Computed values

We ran GGA-PBEsol on rhombohedral SrHfNi2Sb2 (R3m, No. 160) (-2% uniaxial strain along [1-100]) and found that its cell parameter a is 4.262 angstrom, its lattice parameter c is 24.09 angstrom, its volumetric mass density is 8.148 g/cc, its ⟨d_NN⟩ is 2.577 angstrom, its distance from nickel to the closest atom in its first coordination shell is 2.387 angstrom and its maximum first-shell bond length around nickel is 2.656 angstrom.
We ran MACE-MPA-0 (machine-learned potential) on CuPt-type Ga0.5In0.5As and found that its lowest zone-center optical phonon frequency (negative if imaginary) is 48.72 cm^-1.
We ran GGA-PBEsol on rhombohedral Li2BiNbO6 (R3, No. 146) and found that its electron band mass is 0.75 mₑ.
When Pb2BiNbO6 (Pmm2) is calculated with GGA-PBE, the volume per atom is 18 Å^3/atom.
When Si3Ge5 (Pm) (+2% biaxial strain in the (010) plane, other dimensions held) is calculated with AM05 (remark: doubtful: the gap is so narrow that the bands may be crossed or inverted), the calculated E_g is 0.1 eV.
We ran LAK on orthorhombic Mg3SeTe2 (Imm2, No. 44) (+0.75% biaxial strain in the (010) plane) and found that its calculated E_g is 2.9 eV.
We ran GGA-PBE on monoclinic ordered Sc0.5In0.5N (C2/m, No. 12) (remark: doubtful) and found that its electron band mass is 0.22 mₑ.
When rhombohedral LaIr3 (R-3m, No. 166) (at 12 GPa) is calculated with GGA-PBEsol, the density of states N(E) averaged over approximately E_F ± 0.4 eV is 0.865 states/eV per atom.
We ran MACE-MPA-0 (machine-learned potential) on thortveitite-type Cd2As2O7 (C2/m) (-2.4% uniaxial strain along [001]) and found that its strain energy E_s is 1.882 meV per atom and its uniaxial stress (tension positive) is -1.690 GPa.
When monoclinic Sn2SiGe3N8 (Cm, No. 8) is calculated with GLLB-SC, the electron band mass is 0.19 mₑ.
When GeSi5N8 (R-3m) is calculated with LDA (remark: doubtful: it includes the strain energy of another functional's geometry), the formation energy is -1.2 eV/atom.
When tetragonal Co15Al4 (P4/mmm, No. 123) (-1% biaxial strain in the (001) plane) is calculated with MEAM (force field), the strain energy E_s is 2.174 meV per atom and the average in-plane normal stress (+ tensile, − compressive) is -2.965 GPa.
We ran GGA-PBE on cubic vanadium mononitride and found that its volume per atom is 9 Å^3/atom. In the lab, it shows a volume of 8.79 Å³/atom (diffraction).
When tetragonal copper(II) oxide (CuO) (P42/mmc, No. 131) (+3% biaxial strain in the (001) plane) is calculated with PBE+D3(BJ), the density of states N(E) averaged over approximately E_F ± 0.2 eV is 0.550 states/eV per atom and the Fermi velocity averaged over the Fermi surface is 3.023 10⁵ m/s.
We ran GGA-PBE on Zr4Mo2CN (P-3m1) and found that its formation energy is -0.4 eV/atom.
When trigonal SnAl2 (P-3m1, No. 164) (on the lattice of GaAl2) is calculated with GGA-PBEsol (remark: doubtful), the Fermi velocity averaged over the Fermi surface is 13.34 10⁵ m/s.